Formula & Space group & System & experiment & Functional & Remark & Result \\
\hline
Sr$_4$N$_2$HI & R$\bar{3}$m, #166 & constrained to the Ba$_4$N$_2$HI lattice & - & optB88-vdW & - & lowest optical phonon at the zone centre (negative if imaginary) 27.45 cm⁻¹ \\
CoPd5 & P-62m & +2.25% biaxial strain in the (10-10) plane & - & LDA & - & magnetic moment 0.64 μB per atom \\
CuNO$_3$ & R$\bar{3}$c, #167 & - & - & SevenNet-l3i5 (machine-learned potential) & without LO-TO splitting & highest zone-center phonon 1161 cm⁻¹ \\
HfAg$_2$In intermetallic & P2/m, #10 & - & - & PBEsol & - & formation energy -0.04 eV per atom \\
GeO$_2$ & P2$_1$/c, #14 & constrained to the TiO$_2$ lattice & unstrained GeO2 (rutile-type, P42/mnm): highest zone-centre phonon 873 cm⁻¹ (300 K, micro-Raman spectroscopy) & PBEsol & without LO-TO splitting & highest zone-center phonon 811 cm⁻¹ \\
rubidium yttrium bromide (Rb$_3$YBr$_6$) & R$\bar{3}$, #148 & - & - & r2SCAN & - & lowest optical phonon at the zone centre (negative if imaginary) 34.53 cm⁻¹; mean electronic relative permittivity 2.576; long-wavelength refractive index (mean over directions) 1.605; birefringence (extraordinary less ordinary index) 0.012 \\
hafnium palladium nitride (Hf$_2$PdN) & R3m, #160 & - & - & PET-OMAD-S (machine-learned potential) & without LO-TO splitting & highest zone-center phonon 528 cm⁻¹ \\
tantalum niobium nitride (TaNb$_5$N$_3$) & Cm, #8 & - & - & PET-OMat-S (machine-learned potential) & - & lowest optical phonon at the zone centre (negative if imaginary) 117.6 cm⁻¹ \\
B3PAsSb & P3m1 & -0.8% uniaxial strain along [0001] & - & r2SCAN & - & energy relative to the unstrained cell 0.989 meV/atom; uniaxial stress, positive in tension -2.668 GPa \\
L12 MnNi$_3$ & Pm$\bar{3}$m, #221 & -2% uniaxial deformation along [110] & unstrained MnNi3 (Cu3Au type (L1_2), Pm-3m): saturation moment per atom 1.02 μB & rVV10+SOC & - & magnetic moment 1.16 μB per atom \\
GeSe$_2$ & R$\bar{3}$m, #166 & constrained to the HfSe$_2$ lattice & - & r²SCAN+D3(BJ) & - & lowest optical phonon at the zone centre (negative if imaginary) 94.17 cm⁻¹ \\
BaCdAl intermetallic & I4/mmm, #139 & - & - & PET-OMAD-S (machine-learned potential) & without LO-TO splitting & highest zone-center phonon 228 cm⁻¹ \\
Zn₄SSeTe₂ & P3m1 & - & - & HSE06 & - & computed band gap 1.35 eV \\
YZrAg$_2$ intermetallic & Amm2, #38 & - & - & PET-MAD-S 1.6 (machine-learned potential) & - & volume 22.1 Å³ per atom \\
Mn$_2$NiPt$_9$ intermetallic & P$\bar{3}$m1, #164 & - & - & r2SCAN & doubtful: the result may have an error that comes from the set-up or the analysis & highest zone-centre vibration of the computed cell 217.8 cm⁻¹ \\
V4SiS8 & F-43m & - & - & HSE06 & - & largest spin moment on one atom 1.120 μB \\
InAl$_3$Ga$_3$P$_4$Sb$_3$ & Cm, #8 & +3% biaxial strain in (001), no Poisson relaxation & - & DSH & - & computed band gap 0.96 eV \\
TaNbPt$_3$ intermetallic & Cmcm, #63 & - & - & HSE06 & - & volume 15.9 Å³ per atom \\
α-PbBiVO$_5$ & - & - & a = 5.609, b = 7.111, c = 7.298 Å (298 K, X-ray and neutron diffraction, on the paper's own axes) & PBEsol & doubtful & lattice constant a 5.746 Å \\
MnRuPdAl & F-43m & - & - & PBEsol & not the ground state & bulk modulus 201 GPa \\
LuNbS₄ & C2/c, monoclinic & - & - & r2SCAN & - & density 5.223 g/cm³; mean distance to the nearest neighbour 2.435 Å; lattice constant a 7.760 Å; lattice constant b 13.34 Å; lattice constant c 6.103 Å; β of the conventional cell 127.1 ° \\
LaSc$_2$Ga$_3$ intermetallic & P4/mmm, #123 & - & - & PBEsol & - & volume 20.4 Å³ per atom \\
ScAgCuZn & F-43m & - & - & HSEsol & - & bulk modulus 103 GPa \\
cesium lanthanum thallium iodide (CsLaTl$_2$I$_6$) & R3, #146 & - & - & SevenNet-0 (machine-learned potential) & - & formation energy -1.36 eV per atom \\
rubidium silver zinc sulfide (RbAgZnS$_2$) & C2/c, #15 & - & - & PET-OMat-S+D3(BJ) (machine-learned potential) & - & formation energy -0.76 eV per atom \\
KNa$_2$Hg$_3$SbP & R3m, #160 & - & - & HSE06 & - & formation energy -0.08 eV per atom \\
platinum germanide (PtGe) & P3m1, #156 & - & PtGe (Pnma): volume 16.14 Å³/atom (diffraction) & HSE06 & - & volume 18.6 Å³ per atom \\
Ta$_2$TiNb$_3$ intermetallic & R$\bar{3}$m, #166 & constrained to the Ta$_2$Nb$_3$V lattice & - & PBEsol & - & lowest optical phonon at the zone centre (negative if imaginary) 127.7 cm⁻¹ \\
Ta$_4$W$_2$Ti$_3$ intermetallic & P$\bar{3}$m1, #164 & - & - & PBEsol & - & volume 16.7 Å³ per atom \\
Y$_2$NS & P6$_3$/mmc, #194 & - & - & LAK & - & density of states within about 0.2 eV of the Fermi level 0.350 states/eV per atom \\
Ga2SbN2As & P3m1 & on the lattice of Ga2AlN2As & - & r²SCAN+D3(BJ) & - & computed band gap 0.00 eV \\
Al$_3$GaP$_2$Bi$_2$ & C2, #5 & - & - & mBEEF & doubtful: it includes the strain energy of another functional's geometry & formation energy -0.28 eV per atom \\